Simulation summary

Crystal & Symmetry & System & expt. & Method & Remark & Result \\
\hline
LiRh3Ca2 & R-3m, #166 & - & - & r²SCAN & - & lowest optical phonon at the zone centre (negative if imaginary) 99.93 cm⁻¹ \\
ordered KMg0.5Zn0.5AuSe2 & C222, #21 & - & - & MS1 & doubtful: the cell and its end members may not have kept one structure & energy of mixing from KMgAuSe2 and KZnAuSe2 in the P2/c structure 7.349 meV/atom \\
AgKC2 & P4/mmm, #123 & - & - & HSE06 & - & calculated band gap 3.32 eV \\
ScLiBr4 & P2/m, #10 & - & - & HSE06+D3 & - & lowest optical phonon at the zone centre (negative if imaginary) 63.98 cm⁻¹ \\
Sr2RuAlO6 & Fm-3m & +0.5% biaxial strain in the (001) plane & - & HSE12s & not the ground state; without LO-TO splitting & top optical phonon 860 cm-1 \\
MnPd2Ga & Fm-3m & - & formation enthalpy -218 kJ/mol (L21) & LDA & - & energy of formation -0.32 eV/atom \\
GaIn5P5As & Pmm2, #25 & on the lattice of In5GaP5Sb & - & r²SCAN & - & mean distance to the nearest neighbour 2.557 Å; mean distance from the As site to its 4 nearest neighbours 2.641 Å \\
V2Cr3 & I4/mmm & -1% biaxial strain in the (110) plane & - & PBEsol & without LO-TO splitting & top optical phonon 346 cm-1 \\
Cu2PS4 & I-42m, #121 & - & - & HSE06 & doubtful: it relaxed to a cell whose proportions differ from the given one's by over 8% & density of states within about 0.2 eV of the Fermi level 0.583 states/eV per atom; shear modulus (Hill average) 16.72 GPa; Young's modulus (Hill average) 44.77 GPa; elastic constant C11 65.77 GPa; elastic constant C12 32.46 GPa; elastic constant C13 39.63 GPa \\
TlKI2 & R3m, #160 & +1.5% uniaxial strain along [11-20] & - & HSE06 & - & calculated smallest direct gap 3.616 eV; energy relative to the unstrained cell 0.332 meV/atom; uniaxial stress, positive in tension 0.154 GPa \\
CuPtHf4 & P4/mmm, #123 & - & - & SevenNet-0 (machine-learned potential) & - & elastic constant C44 26.79 GPa; Poisson's ratio (Hill average) 0.412; longitudinal speed of sound in a polycrystal 3.507 km/s; transverse speed of sound in a polycrystal 1.354 km/s; elastic Debye temperature 170.2 K \\
In2Se & P-3m1, #164 & -1.5% biaxial strain in the (11-20) plane & - & HSEsol & - & volume 26.0 Å³/atom \\
Sn2Ni3Ag2 & R-3m, #166 & - & - & AM05 & - & density of states within about 0.2 eV of the Fermi level 0.459 states/eV per atom \\
AlGa5As2Sb4 & P3m1, #156 & on the lattice of Ga5AlP2Sb4 & - & PET-OMAD-S (machine-learned potential) & - & lowest optical phonon at the zone centre (negative if imaginary) 29.32 cm⁻¹ \\
InSbSe3 & Cmc21, #36 & -1.5% uniaxial strain along [100] & unstrained InSbSe3 (Pnma): band gap 0.92 eV (optical measurement) & r2SCAN+D3(BJ) & - & calculated smallest direct gap 1.216 eV \\
VRhSb & F-43m & at 2.5 GPa & - & CHGNet 0.3.0 (machine-learned potential) & without LO-TO splitting & top optical phonon 156 cm-1 \\
AuAgBa2O4 & C2/m, #12 & +2.25% shear strain between [100] and [001] & - & PBEsol & - & calculated smallest direct gap 1.017 eV \\
SnHfS2Te2 & P3m1, #156 & - & - & r2SCAN+D3(BJ) & - & density 6.391 g/cm³; mean distance to the nearest neighbour 2.732 Å; lattice constant a 3.803 Å; lattice constant c 12.79 Å; mean distance from the Hf site to its 6 nearest neighbours 2.852 Å \\
ZnSbO2I & P21/m, #11 & - & - & PBEsol & - & density 5.665 g/cm³; mean distance to the nearest neighbour 2.135 Å; lattice constant a 6.943 Å; lattice constant b 4.081 Å; lattice constant c 7.175 Å; β of the conventional cell 93.90 ° \\
La2SbO2 & I4/mmm, #139 & - & - & r²SCAN & without LO-TO splitting & top optical phonon 439 cm-1 \\
MoVTi2Si4 & Pmm2, #25 & - & - & PBEsol & - & bulk modulus 169 GPa \\
wurtzite GaN & - & - & volume 11.52 Å³/atom (diffraction) & AM05 & - & volume 11.3 Å³/atom \\
L12 CuPt3 & - & - & - & HISS & - & volume 14.2 Å³/atom \\
SnPbTi2O6 & P4mm & - & - & MACE-MPA-0+D3(BJ) (machine-learned potential) & - & lowest optical phonon at the zone centre (negative if imaginary) 30.73 cm⁻¹ \\
ZrMoSe3Te & P3m1 & +3% shear strain between [1-100] and [0001] & - & r2SCAN+rVV10 & - & lowest optical phonon at the zone centre (negative if imaginary) 20.01 cm⁻¹ \\
AgPtY2 & Amm2, #38 & - & - & SOGGA & - & density of states within about 0.2 eV of the Fermi level 0.626 states/eV per atom; mean Fermi velocity 4.492 10⁵ m/s \\
SrSi2-type BaSi2 & - & -2.4% biaxial strain in the (001) plane & unstrained BaSi2 (P-3m1): volume 25.20 Å³/atom (diffraction) & SOGGA & - & volume 23.7 Å³/atom \\
SnAl2ZnO6 & R3, #146 & - & - & r2SCAN+D3(BJ)-ATM & - & mean electron mass 0.36 m_e \\
Rb3K3Te2F2 & Fmmm & - & - & r2SCAN+D3(BJ)-ATM & - & volume 30.8 Å³/atom \\
ordered AlP0.25As0.25Sb0.5 & P3m1, #156 & - & - & HSE06 & - & calculated smallest direct gap 0.995 eV \\
Pb3SrS4 & R-3m, #166 & - & - & HSE06 & - & volume 26.9 Å³/atom \\
Zn3Au2Pt & P4/mmm, #123 & - & - & HSE06 & without LO-TO splitting & top optical phonon 188 cm-1 \\